Simulation summary

## Zn2Cu3Si in P63/mmc
r2SCAN results
L*: 86
CIE a*: -1
color parameter b*: -1
colour coordinate C* (CIELAB): 1

## Cu4Hf3 in I4/mmm
r2SCAN results
net spin magnetic moment including spin–orbit interaction: 0.31 μB per formula unit

## Ga3AgMg in P21/m
r2SCAN results
first-neighbor distance r(Ga–Ga): 2.60 Å
first-neighbor distance r(Ag–Ga): 2.65 Å
first-neighbor distance r(Mg–Ga): 2.86 Å

## Cu4Yb2As3 in P-62m
r2SCAN results
V/N: 16.9 Å³/atom
experiment: volume = 17.08 Å³/atom (diffraction)